{"compound": "RbFeCl3 (rubidium iron chloride)", "space_group": "Pm-3m", "system": "uniaxial [001] strain of -1.5%", "method": "PBEsol", "mean atomic volume [Å³/atom]": 22.8}
{"compound": "CdY intermetallic", "space_group": "Pm-3m", "observed": "volume 25.72 Å³/atom (diffraction)", "method": "PET-OMat-S (machine-learned potential)", "mean atomic volume [Å³/atom]": 26.4}
{"compound": "Li2ZnGeS4", "space_group": "Aem2", "observed": "Li2ZnGeS4 (Pc): volume 19.84 Å³/atom (296 K, diffraction)", "method": "PBEsol", "mean atomic volume [Å³/atom]": 19.7}
{"compound": "tetragonal PtS", "system": "+0.75% (001) biaxial strain", "observed": "unstrained PtS (P42/mmc): volume 18.36 Å³/atom (diffraction)", "method": "WC", "mean atomic volume [Å³/atom]": 18.6}
{"compound": "GeI3", "space_group": "R-3", "method": "PBEsol+D3", "mean atomic volume [Å³/atom]": 38.7}
{"compound": "Cu2SnGeS6", "space_group": "R3", "method": "r²SCAN+D3(BJ)", "mean atomic volume [Å³/atom]": 19.6}
{"compound": "Ni5Si (nickel silicide)", "space_group": "C2/m", "method": "r2SCAN", "mean atomic volume [Å³/atom]": 10.5}
{"compound": "Ga6PAs5", "space_group": "R3", "method": "PET-MAD-S 1.6 (machine-learned potential)", "mean atomic volume [Å³/atom]": 22.4}
{"compound": "C31H16Br2N9", "space_group": "P-1", "system": "at 1.5 GPa", "observed": "C31H16Br2N9 (P-1) at ambient pressure: volume 12.22 Å³/atom (293 K, diffraction)", "method": "PET-OMAD-S+D3(BJ) (machine-learned potential)", "remark": "doubtful: the cell isn't fully relaxed", "mean atomic volume [Å³/atom]": 10.5}
{"compound": "Hf2CoCu3Al2 intermetallic", "space_group": "P3m1", "method": "PET-OMat-S (machine-learned potential)", "mean atomic volume [Å³/atom]": 15.0}
{"compound": "CuW3 intermetallic", "space_group": "Immm", "method": "PET-OMAD-S (machine-learned potential)", "mean atomic volume [Å³/atom]": 14.8}
{"compound": "Mg2AlSi2 (magnesium aluminum silicide)", "space_group": "Immm", "system": "uniaxial [010] strain of -0.8%", "method": "CHGNet 0.3.0 (machine-learned potential)", "mean atomic volume [Å³/atom]": 18.7}
{"compound": "Ag3AsSe3", "space_group": "R3c", "system": "+1.5% (0001) biaxial strain", "observed": "unstrained Ag3AsSe3 (R3c): volume 23.06 Å³/atom (diffraction)", "method": "r2SCAN", "mean atomic volume [Å³/atom]": 24.0}
{"compound": "TiWNi2Si4 (titanium tungsten nickel silicide)", "space_group": "P2/m", "method": "PET-OMat-S (machine-learned potential)", "mean atomic volume [Å³/atom]": 13.4}
{"compound": "Mn2RuC6N6", "space_group": "P-31m", "method": "r2SCAN", "mean atomic volume [Å³/atom]": 14.1}
{"compound": "orthorhombic I", "space_group": "Cmce", "observed": "volume 42.63 Å³/atom (diffraction)", "method": "rev-vdW-DF2", "mean atomic volume [Å³/atom]": 40.1}